First-principles data

With HSE, we obtain for CsCl-type RhIn (-2% equibiaxial strain in (001)) a V/N of 16.4 A^3/atom. As measured, unstrained RhIn (Pm-3m) has a volume of 16.32 Å³/atom (diffraction).